With r2SCAN+U, we obtain for K3Mn2As2F13 [C2/m] a maximum magnetic moment on an individual atom of 4.20 μB, a saturation magnetisation μ_0M_s of 0.00 T and an energy gain of the FM state over the most stable alternative spin configuration of -23 meV per magnetic atom.
Calculations on GdRh5Tl4 [P4/m, no. 83] with r2SCAN meta-GGA yield a maximum magnetic moment on an individual atom of 7.03 μB, a saturation magnetisation μ_0M_s of 0.46 T, a magnitude of the spin polarization at the Fermi level of 5 % and an energy gain of the FM state over the most stable alternative spin configuration of 0.0 meV per magnetic atom.
With HSE06 hybrid DFT, we obtain for CuFeF6 [R-3, no. 148] a maximum magnetic moment on an individual atom of 4.07 μB, a saturation magnetisation μ_0M_s of 0.35 T and an energy gain of the FM state over the most stable alternative spin configuration of 64 meV per magnetic atom.
With DFT (PBE), we obtain for Mn2PdPt [P4/mmm, no. 123] a maximum magnetic moment on an individual atom of 3.73 μB, a saturation magnetisation μ_0M_s of 0.00 T, a magnitude of the spin polarization at the Fermi level of 0.0 % and an energy gain of the FM state over the most stable alternative spin configuration of -285 meV per magnetic atom. Experiment gives it an ordered moment of 4.093 μB (L1_0 (CuAu-I type), Pt/Pd disordered, for Mn, 296 K, neutron powder diffraction).
Calculations on NiHfF6 [Fm-3m, no. 225] with r2SCAN+U yield a maximum magnetic moment on an individual atom of 1.77 μB, a saturation magnetisation μ_0M_s of 0.00 T and an energy gain of the FM state over the most stable alternative spin configuration of -2 meV per magnetic atom.
Calculations on K2NiCoF6 [P4/mmm, no. 123] with DFT (PBE) yield a maximum magnetic moment on an individual atom of 2.48 μB, a saturation magnetisation μ_0M_s of 0.00 T and an energy gain of the FM state over the most stable alternative spin configuration of -139 meV per magnetic atom.
With r2SCAN meta-GGA, we obtain for KBa2Te2 [P4/nmm, no. 129] (remark: the magnetic order is undecided) a maximum magnetic moment on an individual atom of 0.01 μB, a saturation magnetisation μ_0M_s of 0.01 T, a magnitude of the spin polarization at the Fermi level of 34 % and an energy gain of the FM state over the most stable alternative spin configuration of 4 meV per magnetic atom.
Calculations on Mn(AsF6)F2 [Imm2] with r2SCAN+U+rVV10 yield a maximum magnetic moment on an individual atom of 3.13 μB, a saturation magnetisation μ_0M_s of 0.00 T and an energy gain of the FM state over the most stable alternative spin configuration of -2 meV per magnetic atom.
Calculations on FePdF5 [P21/c] with r2SCAN meta-GGA (remark: the magnetic order is undecided) yield a maximum magnetic moment on an individual atom of 3.88 μB and a saturation magnetisation μ_0M_s of 0.00 T.
Calculations on NaFe2S3 [P21/m, no. 11] with r2SCAN meta-GGA yield a maximum magnetic moment on an individual atom of 3.08 μB, a saturation magnetisation μ_0M_s of 0.00 T and an energy gain of the FM state over the most stable alternative spin configuration of -514 meV per magnetic atom.
Calculations on Cr3IrN [P-4m2] with DFT (PBEsol) yield a maximum magnetic moment on an individual atom of 0.74 μB, a saturation magnetisation μ_0M_s of 0.07 T, a magnitude of the spin polarization at the Fermi level of 16 % and an energy gain of the FM state over the most stable alternative spin configuration of 20 meV per magnetic atom.
Calculations on EuZr2NbN4 [R-3m, no. 166] with r2SCAN meta-GGA yield a maximum magnetic moment on an individual atom of 6.54 μB, a saturation magnetisation μ_0M_s of 0.00 T, a magnitude of the spin polarization at the Fermi level of 0.0 % and an energy gain of the FM state over the most stable alternative spin configuration of -4 meV per magnetic atom.